Calculated properties

* C14 Laves phase Fe<sub>2</sub>Ti (space group P6<sub>3</sub>/mmc), -4.5% equibiaxial strain in (0001): PBEsol magnetic moment per atom 0.3 Bohr magnetons per atom
* Re<sub>2</sub>S<sub>3</sub>Se (space group P3m1), at the lattice parameters of W<sub>2</sub>S<sub>3</sub>Se: PBE magnetic moment per atom 0.0 Bohr magnetons per atom
* manganese cobalt boride MnCoB<sub>2</sub> (space group Pmn2<sub>1</sub>): LDA magnetic moment per atom 0.5 Bohr magnetons per atom [experimental value: Co0.5Mn0.5B (alloy, Pnma): saturation moment per atom 0.4245 μB (VSM)]
* Ca3LaVO6 (space group C2/c): r2SCAN magnetic moment per atom 0.2 Bohr magnetons per atom
* As<sub>2</sub>H<sub>2</sub>Ni<sub>2</sub>O<sub>10</sub>Pb (space group C2/m): r2SCAN (remark: not the ground state) magnetic moment per atom 0.1 Bohr magnetons per atom
* ErNi₂Si₂ (space group I4/mmm), ε_biax = -1.5% in the (100) plane: PBEsol magnetic moment per atom 0.5 Bohr magnetons per atom
* rock salt gadolinium bismuthide, -1.6% equibiaxial strain in (111): LDA magnetic moment per atom 3.5 Bohr magnetons per atom
* LaCo<sub>3</sub>Ni<sub>2</sub>In intermetallic (space group P6<sub>3</sub>/mmc): PBE magnetic moment per atom 0.6 Bohr magnetons per atom
* Co2CuAl3 (space group C2/m), -3.6% biaxial strain in the (001) plane, other dimensions held: PBEsol magnetic moment per atom 0.1 Bohr magnetons per atom
* Co<sub>4</sub>Fe<sub>2</sub>GePb (space group P4/mmm): PBEsol magnetic moment per atom 1.2 Bohr magnetons per atom
* AlMoCo<sub>6</sub> intermetallic (space group P-6m2), -1.6% equibiaxial strain in (11-20): PBE magnetic moment per atom 0.6 Bohr magnetons per atom
* MnFeNi6 (space group P4/mmm): WC magnetic moment per atom 1.2 Bohr magnetons per atom